Computed values

compound  space group  system  functional  result  measured
NbReS2Se2  P3m1  -  PBE+D3(BJ)  DOS within ~0.2 eV of EF 0.787 states/eV per atom  -
VMoS2Se2  P-6m2  +2.4% biaxial strain in the (0001) plane  PBE+D3(BJ)  DOS within ~0.2 eV of EF 0.197 states/eV per atom; spin polarization near the Fermi level -27.25 %; maximum atom-resolved spin moment 0.877 μ_B; strain energy 13.61 meV atom⁻¹; average of the two in-plane principal stresses (tension taken as positive) 4.953 GPa  -
TaMoS4  Pm  -2.4% biaxial strain in the (001) plane  LDA  DOS within ~0.2 eV of EF 0.485 states/eV per atom  -
fcc cobalt metal  -  +1.5% uniaxial strain along [111]  PBE  DOS within ~0.2 eV of EF 1.195 states/eV per atom; average Fermi velocity 3.649 10⁵ m/s; spin polarization near the Fermi level -74.90 %; maximum atom-resolved spin moment 1.684 μ_B; strain energy 2.423 meV atom⁻¹; uniaxial normal stress (compression negative) 4.996 GPa  Co (cubic close-packed (fcc), nanocrystalline, Fm-3m): ordered moment = 1.8 μB (film, 21.6 nm, for Co, 300 K, SQUID magnetometry)